DFT results

Calculations on BaSrTi2O6 (space group Fm-3m, No. 225) with revTPSS yield a volume per atom of 12.4 Å³ per atom. With GGA-PBE, we obtain for 312 MAX phase Ti3GeC2 a volume per atom of 12.4 Å³ per atom. Calculations on BaCoF4 (space group Cmc21, No. 36) with BLYP yield a volume per atom of 16.1 Å³ per atom. In the lab, it shows a volume of 15.11 Å³/atom (296 K, diffraction). Calculations on SrIn2As2 (space group P63/mmc, No. 194) with PBE+D3 yield a volume per atom of 28.2 Å³ per atom. Calculations on Nb5Si3 (space group I4/mcm, No. 140) with PBE+D3 yield a volume per atom of 15.7 Å³ per atom. As measured, it has a volume of 15.91 Å³/atom (diffraction). With optB86b-vdW, we obtain for Cu3Au-type PtCu3 a volume per atom of 12.7 Å³ per atom. With BLYP, we obtain for LaPdBi (space group F-43m, No. 216) a volume per atom of 29.9 Å³ per atom. Calculations on C14 CaMg2 with rVV10 yield a volume per atom of 27.6 Å³ per atom. Experiment gives CaMg2 (P63/mmc) a volume of 28.62 Å³/atom (diffraction). Calculations on UB4 (space group P4/mbm, No. 127) with rev-vdW-DF2 yield a volume per atom of 9.7 Å³ per atom. When it is measured, the volume is 9.96 Å³/atom (diffraction). With LAK, we obtain for Zr5Sn3 (space group P63/mcm) a volume per atom of 23.8 Å³ per atom. Calculations on ferroelectric LiTaO3 with optB86b-vdW yield a volume per atom of 10.6 Å³ per atom. Measurements on it find a volume of 10.56 Å³/atom (diffraction). With BLYP, we obtain for AlO(OH) (space group Pmn21, No. 31) a volume per atom of 7.5 Å³ per atom. Measurements on AlO(OH) (Pmn21) find a volume of 7.05 Å³/atom (diffraction). Calculations on LiEuPSe4 (space group Ama2, No. 40) with r²SCAN+rVV10 yield a volume per atom of 25.1 Å³ per atom. With revTPSS, we obtain for Ba2YInSe5 (space group Cmc21, No. 36) a volume per atom of 29.9 Å³ per atom. Measurements on it find a volume of 29.37 Å³/atom (153 K, diffraction). With BLYP, we obtain for Magnéli phase W10O29 a volume per atom of 14.5 Å³ per atom. Measurements on W10O29 (P2/m) find a volume of 13.67 Å³/atom (diffraction). With MS2, we obtain for Nb2SnC MAX phase a volume per atom of 15.8 Å³ per atom.